Q: What does WC give for tetragonal CaAg₂Ge₂ [I4/mmm, tetragonal] (uniaxially strained by +2% along [110])?
A: The density of states N(E) averaged over approximately E_F ± 0.2 eV is 0.293 states/eV per atom, the strain energy E_s is 1.443 meV per atom and the uniaxial stress (tension positive) is 1.110 GPa.

Q: What does r²SCAN give for orthorhombic MoP₂ (molybdenum diphosphide) [Cmc2₁, orthorhombic] (under uniaxial strain of -1.5% in the [100] direction, other dimensions fixed)?
A: The average nearest-neighbour interatomic distance is 2.261 Å, the distance from molybdenum to the closest atom in its first coordination shell is 2.470 Å and the largest Mo–ligand distance in the first coordination shell is 2.501 Å.

Task: estimate the r²SCAN+SOC result for Pt3Au2 [R-3m] (+4.5% shear strain between [11-20] and [0001]).
Answer: density of states N(E) averaged over approximately E_F ± 0.2 eV 0.865 states/eV per atom

Q: What does r²SCAN give for Tl2CdZnF6 [P4/mmm] (+1.2% biaxial strain in the (001) plane)?
A: The lowest Γ-point phonon frequency excluding acoustic modes (imaginary reported as negative) is 21.84 cm-1, the ε_∞ (isotropic average) is 3.123, the long-wavelength refractive index n_∞ averaged over polarisation directions is 1.767 and the double refraction (n_e − n_o) is 0.009.

Task: estimate the LDA result for tetragonal LiBaScP₂ [I4̄m2, tetragonal].
Answer: reciprocal of the direction-averaged inverse hole effective mass 0.551 mₑ

Q: What does HSE06+D3 give for CdI2-type tin(IV) selenide (sheared by +4.5% between the [112̄0] and [11̄00] axes)?
A: The average nearest-neighbour interatomic distance is 2.667 Å, the distance from tin to the closest atom in its first coordination shell is 2.667 Å and the largest Sn–ligand distance in the first coordination shell is 2.732 Å.

Task: estimate the SevenNet-l3i5 (machine-learned potential) result for rhombohedral MgLa₂ZrO₆ [R3, rhombohedral] (remark: without LO-TO splitting).
Answer: highest optical phonon frequency at Γ 657 cm-1

Task: estimate the r²SCAN result for CoMoN2 [P63/mmc] (on the lattice of CdMoN2).
Answer: lowest Γ-point phonon frequency excluding acoustic modes (imaginary reported as negative) -59.83 cm-1

Q: What does r²SCAN give for monoclinic GaGe [Cm, monoclinic]?
A: The mean first-shell distance at the Ga site is 2.659 Å.

Q: What does GGA-PBEsol give for RuTi [R-3m]?
A: The average volume per atom is 14 Å^3/atom.
In experiments on RuTi (Pm-3m), the volume is 14.42 Å³/atom (diffraction).

Q: What does GGA-PBEsol give for cubic Mg₂PdAg [Fm3̄m, cubic]?
A: The B_0 is 88 GPa.

Q: What does vdW-DF3-opt2 give for tetragonal Ti₃Zn₂Sn [P4/mmm, tetragonal]?
A: The density of states N(E) averaged over approximately E_F ± 0.2 eV is 0.947 states/eV per atom.